Simulation summary

Crystal; Space group; Case; Method; Remark; Result; measured
Li3Co2VO6; C2/m, no. 12; -; PBEsol; -; average volume per atom 8.2 Å^3/atom; -
alpha-cristobalite silicon(IV) oxide; P41212, no. 92; -; LDA; doubtful: it includes the strain energy of another functional's geometry; energy per atom referenced to the P1 structure -44.07 meV per atom; -
Bi4AsTe4I; C2/m, no. 12; +3% (100) biaxial strain; PET-OMat-S+D3(BJ) (machine-learned potential); -; average volume per atom 33.5 Å^3/atom; -
AuAg; R-3m, no. 166; optimized from the CuPt prototype; SCAN; -; "D(E) averaged from about 0.2 eV below to about 0.2 eV above E_F 0.271 states/eV per atom; ⟨v_F⟩ 13.80 10⁵ m/s"; -
V4ZrN5; R-3m, no. 166; -; LDA; -; theoretical bandgap 0.00 eV; -
MgInAlO4; R3m, no. 160; [0001] axis strained uniaxially by +1.5%; SevenNet-l3i5 (machine-learned potential); -; average volume per atom 11.6 Å^3/atom; -
InBPAs; Pmm2, no. 25; -; PBE; without LO-TO splitting; ω_max(Γ) 590 1/cm; -
rutile TaO2; P42/mnm; +1% biaxial strain in the (001) plane, other dimensions held; r2SCAN; -; "D(E) averaged from about 0.2 eV below to about 0.2 eV above E_F 0.351 states/eV per atom; E_strained − E_unstrained 4.522 meV per atom; mean in-plane stress σ_∥ (positive = tensile) 6.530 GPa"; -
SnSSe; -; ultrathin sheet; r2SCAN; -; E_vac − E_VBM 6.04 eV; -
PbCdSSe; P3m1; +1% uniaxial strain along [11-20]; r2SCAN; doubtful; effective mass of electrons 0.28 m_e; -
AlIn4GaTe3Se3; -; sheet; rSCAN; doubtful; electron affinity 3.87 eV; -
calomel (mercury monochloride); -; -; r2SCAN+D3(BJ); without LO-TO splitting; ω_max(Γ) 266 1/cm; highest zone-centre phonon = 275 cm⁻¹ (Raman scattering)
Sr2PdZnSi6; Cm, no. 8; at 20 GPa; PBE; -; average volume per atom 16.0 Å^3/atom; -
Ni2Cu3Al; Pm, no. 6; -2.4% (001) biaxial strain; PET-OMat-S (machine-learned potential); -; average volume per atom 11.5 Å^3/atom; -
ordered Ta0.5Nb0.5Se0.75S0.25Te; -; ultrathin sheet; PBEsol; doubtful; E_vac − E_F 5.16 eV; -
Ga2Se2Te; -; ultrathin sheet, at the lattice parameters of Sb2Se2Te; LDA; -; D(E) averaged from about 0.2 eV below to about 0.2 eV above E_F 0.837 states/eV per atom; -
Ru2PtNi; P-6m2, no. 187; -; PBEsol; -; minimum optical phonon frequency ω_min at the Γ point (imaginary modes negative) 111.0 1/cm; -
MgSc2Si2O8; P-3c1, no. 165; -; PBE; doubtful; hole eff. mass (directional harmonic avg.) 6.401 m_e; -
NbMnIrNi; Pmm2, no. 25; [100] axis strained uniaxially by -0.5%; MACE-MPA-0 (machine-learned potential); -; "E_strained − E_unstrained 0.225 meV per atom; uniaxial tensile stress (negative in compression) -1.001 GPa"; -
Ag5NiSn2; Pmm2, no. 25; strained +4.5% in shear between [001] and [010]; PBE; -; D(E) averaged from about 0.2 eV below to about 0.2 eV above E_F 0.349 states/eV per atom; -
ordered In0.5Ga0.25Al0.25N; P3m1, no. 156; -; PBEsol; -; average volume per atom 13.1 Å^3/atom; -
WHfS4; Cmmm, no. 65; -; PET-OMAD-S (machine-learned potential); without LO-TO splitting; ω_max(Γ) 449 1/cm; -
CoPtSi2; P21, no. 4; +0.75% (010) biaxial strain; MS2; -; theoretical bandgap 0.00 eV; -
Ti2Nb3VN6; P3m1; +1% biaxial strain in the (0001) plane; PBEsol; -; "cell length a 3.035 angstrom; c-axis length 14.83 angstrom; theoretical density 7.151 g/cc; mean nearest-neighbor separation 2.130 angstrom; d_min(V–first shell) 2.083 angstrom; d_max from V to its first coordination shell 2.088 angstrom"; -